Calculated properties

Crystal & Symmetry & experiment & Method & Result \\
\hline
orthorhombic SbI$_2$F$_6$ & Fmmm & - & optB86b-vdW & magnetic moment 0.00 μB per atom \\
zincite (zinc oxide) & - & volume 11.90 Å³/atom (298 K, diffraction) & DFT (r2SCAN) & volume 11.8 Å³ per atom \\
trigonal Na$_3$Sc(BO$_3$)$_2$ & P-3 & Na3Sc(BO3)2 (P21/c): volume 11.13 Å³/atom (153 K, diffraction) & DFT (r2SCAN) & volume 11.5 Å³ per atom \\
tetragonal CsRuHgAs & P4/nmm & - & DFT (PBEsol) & density 7.77 g/cm³; states at Fermi level 0.54 per eV per atom \\